Calculated properties

BaSrScNbO6 [Cm], +1% biaxial strain in the (001) plane, other dimensions held
functional: GW (G₀W₀@HSE06)
computed band-gap energy: 4.9 eV

Hf4CB3 [P4/mmm]
functional: MACE-MPA-0 (machine-learned potential)
C44: 66.96 GPa
isotropic Poisson ratio (VRH): 0.278
isotropic aggregate VP: 5.402 km s⁻¹
vt (polycrystal): 2.995 km s⁻¹
elastic-constant Debye temperature TD: 413.1 K

TaCuGa2 intermetallic [P4/mmm]
functional: DFT-r2SCAN
ab-plane electron-phonon resistivity at 300 K: 8.657 uOhm cm
300 K lattice-scattering resistivity along c: 7.424 uOhm cm
λ: 0.194
electron MFP at 300 K: 20.49 nm

SrZrAg2 intermetallic [P4/mmm]
functional: DFT-HSE06
computed band-gap energy: 0.0 eV

In3GaSbAs3 [Amm2], +3.6% biaxial strain in the (100) plane
functional: DFT-r2SCAN
maximum distance from In to its first-shell neighbors: 2.876 angstrom
strain perpendicular to the (100) plane: -1.942 %

K2MgH3F [Immm], at 3 GPa
functional: DFT-r2SCAN
low-frequency dielectric constant: 6

Sr4Sn2Si3Ge [Cm]
functional: DFT-r2SCAN
crystal density: 4.513 g cm⁻³
mean nearest-neighbour (NN) spacing: 2.837 angstrom
length of lattice vector a: 7.858 angstrom
b-axis length: 9.369 angstrom
cell parameter along the c axis: 7.695 angstrom
∠(a, c) of the conventional cell: 104.7 deg

zinc selenide ZnSe, +3.38% shear strain between [110] and [001]
functional: DFT-PBEsol
remark: without LO-TO splitting
highest-frequency Γ mode without LO–TO splitting: 212 cm^-1
experimental value: unstrained ZnSe (zincblende, F-43m): highest zone-centre phonon 207 cm⁻¹ (Raman scattering)

palladium gallium selenide Pd5GaSe [P4/mmm]
functional: DFT-PBEsol
atomic volume: 15 Å³/atom

SiGe3S8 [P1]
functional: DFT (LDA)
computed band-gap energy: 2.2 eV

BaEu4Cd intermetallic [P4/mmm]
functional: HISS
remark: doubtful: it relaxed to a cell whose proportions differ from the given one's by over 8%
computed band-gap energy: 0.0 eV

Li2YAlSeS3 [Pm]
functional: DFT-r2SCAN
atomic volume: 19 Å³/atom

CaAg2SiSe2S2 [C2]
functional: MACE-MPA-0 (machine-learned potential)
bulk modulus B: 33 GPa

sodium selenide NaSe [P-1]
functional: PET-OMat-S+D3(BJ) (machine-learned potential)
atomic volume: 26 Å³/atom

TaNbWMo intermetallic [P4mm]
functional: DFT-HSE06
atomic volume: 17 Å³/atom

AlLaAg2 [R-3m]
functional: DFT-r2SCAN
C13: 56.99 GPa
C33: 60.87 GPa
C44: 27.26 GPa
isotropic Poisson ratio (VRH): 0.336
isotropic aggregate VP: 3.774 km s⁻¹
vt (polycrystal): 1.875 km s⁻¹

IrPt4 intermetallic [I4/m]
functional: DFT-r2SCAN
formation energy from the elements: 0.1 eV atom⁻¹

NiCu2 [I4/mmm]
functional: AM05
lowest zone-centre optic mode frequency (negative when imaginary): 168.5 cm^-1

lithium strontium silver oxide LiSr2AgO4 [P4/mmm]
functional: r2SCAN+D4
atomic volume: 14 Å³/atom

Mg3Rh2Cu intermetallic [P4/mmm]
functional: DFT-PBEsol
intrinsic resistivity at 300 K: 7 uOhm cm

LiTaIrAl intermetallic [F-43m]
functional: DFT (LDA)
formation energy from the elements: -0.7 eV atom⁻¹

lanthanum yttrium oxide LaYO2 [R-3m], at 3 GPa
functional: mBJ
computed band-gap energy: 0.0 eV

ordered W0.5Mo0.5Ge2 [Cmmm]
functional: DFT-PBEsol
atomic volume: 15 Å³/atom

BaLaPt2Bi2 intermetallic [P-3m1]
functional: DFT-PBEsol
formation energy from the elements: -0.8 eV atom⁻¹